First-principles data

Within PBE, LaPdPb in P-62m is found to have a volume of 25.5 Å³/atom.
Within r2SCAN+rVV10, tetragonal NiHf2Te2 in I4/mmm, tetragonal is found to have a volume of 22.4 Å³/atom.
Within r²SCAN, Nb2ReRu3Ge2 in Pn-3m is found to have a largest atomic moment of 0.24 μB, a magnetisation of 0.07 T, a size of the spin polarisation at Fermi level of 82 % and a lead of parallel spins over the best other order of 0.0 meV per magnetic atom.
hexagonal Mn2ReN3 in P6_3/mmc, hexagonal was studied in PBE, where its largest atomic moment equals 2.71 μB, its magnetisation equals 0.00 T, its size of the spin polarisation at Fermi level equals 0.0 % and its lead of parallel spins over the best other order equals -188 meV per magnetic atom.
Within PBE, cubic K2NaYF6 in Fm-3m, cubic is found to have a computed least direct gap of 6.28 eV.
Within r2SCAN+rVV10, tetragonal NaAgAl2Se4 in I-4, tetragonal is found to have a computed band gap of 2.27 eV.
rhombohedral TiSnO3 in R-3, rhombohedral was studied in HSE06, where its computed band gap equals 2.52 eV. Experimentally, it has a band gap of 1.82 eV (powder, diffuse reflectance).
monoclinic ordered K0.25Na0.75Si in Cc, monoclinic was studied in HSE06, where its computed least direct gap equals 1.77 eV.
Within r2SCAN+rVV10, trigonal Si2B11O10S7 in P3, trigonal is found to have a computed least direct gap of 3.33 eV.
Within r2SCAN+rVV10, rhombohedral NaCaBr3 in R-3, rhombohedral is found to have a formation energy of -2.09 eV/atom.
Within r2SCAN+rVV10, tetragonal AlSi2As in I-42d, tetragonal is found to have a density of 2.97 g/cm³ and a cohesive energy of 4.04 eV/atom.
monoclinic KScBr4 in C2/c, monoclinic was studied in r²SCAN, where its density equals 3.12 g/cm³, its energy above competing phases equals 24 meV/atom and its cohesive energy equals 3.67 eV/atom.
Within r²SCAN, rhombohedral Ga3O3(PO4) in R3m, rhombohedral is found to have a net magnetic moment of 0.00 μB/atom.
rhombohedral LiBa2NCl2 in R3m, rhombohedral was studied in r²SCAN, where its density equals 3.90 g/cm³, its energy above competing phases equals 85 meV/atom and its cohesive energy equals 3.88 eV/atom.
Sb2O3 in P63 was studied in PBE, where its formation energy equals -1.25 eV/atom. In experiments on Sb2O3 (phase not stated), the formation enthalpy is -164.9 kcal/mol, or -1.43 eV/atom (298 K).
CuMnS2 in Pna21 was studied in r²SCAN, where its volume equals 19.0 Å³/atom.